First-principles data

| Crystal | Symmetry | Method | Computed band gap Eg [eV] | lab value |
|---|---|---|---|---|
| SrNi2Sb2 | P4/nmm | HSE | 0.00 | - |
| K2PuI4Cl2 | C2/m | HSE | 1.43 | - |
| Zn2GaCr3Te8 | R-3m | HSE | 0.09 | - |
| CdZnSe2 | Pnma | r2SCAN+rVV10 | 1.11 | CdZnSe2 (alloy, F-43m): band gap 2.1 eV (experimental value quoted from Adachi's 2009 compilation) |